Calculated properties

[DFT-PBEsol] Pb4SnS5 [C2/m]: formation energy = -0.53 eV/atom
[DFT-PBEsol] trigonal GeSiCSn [P3m1, No. 156]: formation energy = 0.38 eV/atom
[MACE-MPA-0 (machine-learned potential)] triclinic Li2Na2B2O5 [P1, No. 1]: formation energy = -2.29 eV/atom
[SevenNet-l3i5 (machine-learned potential)] trigonal AlIn2As3 [P3m1, No. 156]: formation energy = -0.30 eV/atom
[DFT-PBEsol] hexagonal LaSr [P-6m2, No. 187]: formation energy = 0.17 eV/atom
[DFT-PBEsol] tetragonal Ni3CoFe8Mn4 [I4mm, No. 107]: formation energy = 0.08 eV/atom
[MACE-MPA-0 (machine-learned potential)] monoclinic BiSb3Se2S4 [Pm, No. 6] (remark: doubtful: it includes the strain energy of another functional's geometry): formation energy = -0.26 eV/atom
[DFT-r2SCAN] B2 FeTi: formation energy = -0.24 eV/atom; vs measured: formation enthalpy = -45 kJ/mol, or -0.233 eV per atom (at 298 K, by solution calorimetry)
[PBE+D3(BJ)] Hf3ZrN4Cl4 [Cm]: formation energy = -1.98 eV/atom
[DFT-PBE] Ba3SrHg2Bi4 [Cm] (remark: doubtful: it includes the strain energy of another functional's geometry): formation energy = -0.70 eV/atom
[PET-OMAD-S (machine-learned potential)] Zr3CN2 [Immm]: formation energy = -1.68 eV/atom
[DFT-PBE] orthorhombic Pt2Co5Fe7 [Cmmm, No. 65]: formation energy = -0.04 eV/atom
[LDA+SOC] Pt3S3TeSe2, two-dimensional structure (remark: doubtful: it includes the strain energy of another functional's geometry): formation energy = -0.32 eV/atom
[DFT-PBEsol] Ta2NbSi6 [C222]: formation energy = -0.61 eV/atom
[PET-OMat-S (machine-learned potential)] monoclinic Mo2Ti [P21/m, No. 11]: formation energy = -0.08 eV/atom
[PET-MAD-S 1.6 (machine-learned potential)] tetragonal W5Ge2Si8 [I4mm, No. 107]: formation energy = -0.21 eV/atom
[revTPSS] orthorhombic VNbTi2Si8 [Pmm2, No. 25] (remark: doubtful: it includes the strain energy of another functional's geometry): formation energy = -0.59 eV/atom
[PET-OMat-S (machine-learned potential)] tetragonal Sn2Pb2TeSe3 [I4/mmm, No. 139]: formation energy = -0.44 eV/atom
[DFT-r2SCAN] trigonal Si3Sn2C [P321, No. 150]: formation energy = 0.23 eV/atom
[MACE-MPA-0 (machine-learned potential)] monoclinic CuNaO2 [C2/m, No. 12]: formation energy = -1.13 eV/atom
[DFT-PBE] rhombohedral Ti2Hf2CN3 [R-3m, No. 166]: formation energy = -1.53 eV/atom
[DFT (LDA)] monoclinic H4MnO2Cl2 [C2/m, No. 12] (remark: not the ground state; doubtful: it includes the strain energy of another functional's geometry): formation energy = -1.30 eV/atom; vs measured: formation enthalpy = -261 kcal/mol (298 K)
[MACE-MPA-0 (machine-learned potential)] RuSe2 [Pnnm]: formation energy = -0.40 eV/atom; vs measured: RuSe2 (Pa-3): formation enthalpy = -38.6 kcal/mol (298 K)
[MACE-MPA-0 (machine-learned potential)] ReNa2I3Br3, two-dimensional structure: formation energy = -0.86 eV/atom